Computed values

compound  symmetry  case  functional  remark  result  expt.
KH2N  P21/m  -  HSE06  -  calculated min. direct gap 3.743 eV  -
MgS2  R-3m  -  GGA-PBEsol  doubtful: it relaxed to a cell whose proportions differ from the given one's by over 8%  highest zone-center phonon frequency of the computed cell 508.8 cm-1  -
Au2Cu2SnSb  R3m  -  r²SCAN  -  formation enthalpy 0.09 eV atom⁻¹  -
gamma'-molybdenum monocarbide  -  -  r²SCAN  -  lattice constant a 2.913 angstrom; lattice parameter c 11.34 angstrom; ρ_calc 8.605 g cm⁻³; avg. NN distance r_NN 2.193 angstrom; minimum first-shell distance around C 2.186 angstrom; maximum first-shell bond length around carbon 2.213 angstrom  a = 2.932, c = 10.97 Å (γ′, hexagonal, x-ray diffraction); MoC (phase not stated): density = 9.15 g/cm³ (298 K)
RbSrCO3F  P-6m2  -  MS0  -  calculated bandgap energy 4.84 eV  -
WRuCu2  I4/mmm  -  MACE-MPA-0 (machine-learned potential)  -  formation enthalpy 0.25 eV atom⁻¹  -
TaNbMo2C2  P3m1  -  r²SCAN  -  density of states N(E) averaged over approximately E_F ± 0.2 eV 0.350 states/eV per atom; Drude plasma energy ħω_p averaged over directions 5.275 eV; ab-plane unscreened plasma frequency 5.084 eV; intraband plasma frequency ω_p (E ∥ c) 5.639 eV; ⟨ρλ⟩ (orientational average) 11.52 10⁻¹⁶ Ω m²; ρλ perpendicular to the c-axis 12.11 10⁻¹⁶ Ω m²  -
Al5As4Sb  I-4m2  -  r²SCAN  -  lattice constant a 4.087 angstrom; lattice parameter c 28.87 angstrom; ρ_calc 3.832 g cm⁻³; avg. NN distance r_NN 2.489 angstrom  -
SrIr2Zn  R-3m  -  GGA-PBEsol  -  bulk modulus 96 GPa  -
Ba2SrIn2AsP3  Cm  -  MS1  -  calculated min. direct gap 0.654 eV  -
Cs5H3F2  C2/m  -  HSE06  -  average electron effective mass 0.62 m0  -
AgF2H  P63/mmc  -  PET-MAD-S 1.6 (machine-learned potential)  -  cell volume per atom 13.8 Å^3/atom  -
Ga2AlB2N5  R3m  -  PET-OMat-S (machine-learned potential)  -  bulk modulus 219 GPa  -
TiWCu2Ge4  P4mm  -  AM05  -  calculated bandgap energy 0.00 eV  -
AuBO2  Cc  -  GGA-PBEsol  -  average electron effective mass 2.07 m0  -
Nb5Ni  Cmmm  +2% biaxial strain in the (001) plane  r²SCAN  -  calculated bandgap energy 0.00 eV  -
MgBiO3  R-3  -  r²SCAN  -  average electron effective mass 0.68 m0  -
MgTiGa2  P4/mmm  +1.6% uniaxial strain along [001], other dimensions held  HSE06  -  lowest zone-center optical phonon frequency (negative if imaginary) 149.6 cm-1  -
MgTlAsCl6  P312  -  HSE06  -  formation enthalpy -1.21 eV atom⁻¹  -
K2Ca2PAs  P4mm  -  GGA-PBEsol  -  stiffness matrix element C13 18.29 GPa; stiffness matrix element C33 40.38 GPa; stiffness matrix element C44 6.35 GPa; VRH Poisson's ratio 0.299; longitudinal sound velocity v_l (polycrystalline) 4.142 km/s; isotropic aggregate V_S 2.219 km/s  -
K3NbO4  Imm2  on the lattice of Tl3NbO4  GGA-PBEsol  without LO-TO splitting  maximum zone-center phonon frequency (no LO-TO splitting) 852 cm-1  -
Na2SrPbBr6  R3  -  MVS  -  average electron effective mass 1.31 m0  -
Ga5P3As2  C2  -  r2SCAN+rVV10  -  calculated bandgap energy 1.71 eV  GaAs0.4P0.6 (alloy, F-43m): band gap = 2.1 eV (300 K)
Li3WO3F3  R3  -  r²SCAN  -  Debye temperature (elastic) 420.8 K  -